DFT results

## InGa3Al2N6(1 0 0) slab [C2, monoclinic], 14.4 Å thick film
HISS+SOC results
theoretical smallest direct gap: 3.620 eV

## Zn4Al3 [P63/m], (0001) surface, 11.5 Å film
HSEsol results
remark: doubtful: it includes the strain energy of another functional's geometry
specific surface energy: 0.67 J/m^2

## Ge6STe5 [P1, triclinic]
HSE results
theoretical largest energy gap near the Fermi level: 0.554 eV
theoretical ε(lowest unoccupied) − ε(highest occupied): 0.554 eV

## Bi2InSe4Cl [C2/m, monoclinic], neutral Se monovacancy (next to 2 Bi and 1 In), supercell size: 24 atoms, reference: pure elements
HSE results
remark: doubtful: it includes the strain energy of another functional's geometry
E_f: 1.82 eV

## Sr2PdAu5Ga2 [P4mm, tetragonal]
r²SCAN results
theoretical bandgap energy: 0.00 eV

## Zn3Se2Te [Imm2]
r²SCAN results
cell length a: 4.118 Å
lattice constant b: 12.34 Å
length of lattice vector c: 5.804 Å

## Ca5Ag [C2/m, monoclinic], neutral interstitial Ag, 36-atom host supercell, Ag-rich regime
PET-OMat-S (machine-learned potential) results
E_f: -0.34 eV

## In4Ga3Te6Se [P-1, triclinic]
r²SCAN results
cell length a: 4.292 Å
lattice constant b: 9.472 Å
length of lattice vector c: 10.45 Å
D_calc: 6.545 g/cc
avg. NN distance rNN: 2.961 Å
smallest interatomic separation: 2.924 Å

## Ca2SnO4 [Pbam, orthorhombic], Sc at the Sn position, 1/4 substitution
r²SCAN results
total magnetic moment per cell: 1 μB
largest on-site spin moment: 0.263 μB

## cubic antiperovskite Ca3SnO
AM05 results
volume per atom: 22.0 Å^3/atom
lab value: volume = 22.59 Å³/atom (diffraction)

## TiSnPtS6 [Cm, monoclinic], nanosheet, N = 2 layers
rVV10 results
remark: doubtful
CBM depth below vacuum: 5.43 eV

## RbBeF3 [P212121], (001) surface, 18.8 Å film
DFT-LDA results
CBM depth below vacuum: 1.13 eV